Computed values

Compound	Symmetry	Case	Method	Remark	Result	experimental value
Al3 Cu1 Se5	#1	mobile holes (h⁺)	HSE06 + SOC	-	highest power factor over relaxation time (with a coefficient of at least 100 microvolt per K, 300 K) 10 ×10¹⁰ W/(m K² s)	-
Al2 S5 Se1 Zn3	#146	mobile holes (h⁺)	r2SCAN + SOC	-	Seebeck coefficient at 900 K (doping 1e+18 per cm³) 726 μV/K; Seebeck coefficient at 900 K (doping 1e+19 per cm³) 528 μV/K; Seebeck coefficient at 900 K (doping 1e+20 per cm³) 330 μV/K; Seebeck coefficient at 900 K (doping 1e+21 per cm³) 139 μV/K	-
Sb2 Se1 Te2	#160	-	r2SCAN+rVV10	without LO-TO splitting	highest zone-center phonon 182 cm⁻¹	Sb2 Se1 Te2 (rhombohedral tetradymite-type, R-3m): highest zone-centre phonon = 168 cm⁻¹ (300 K, polarised micro-Raman)
Ba2 F2 S3 Sn1	#62	-	r²SCAN	-	nearest neighbours (Sn–S) 2.35 Å; nearest neighbours (Ba–F) 2.67 Å	-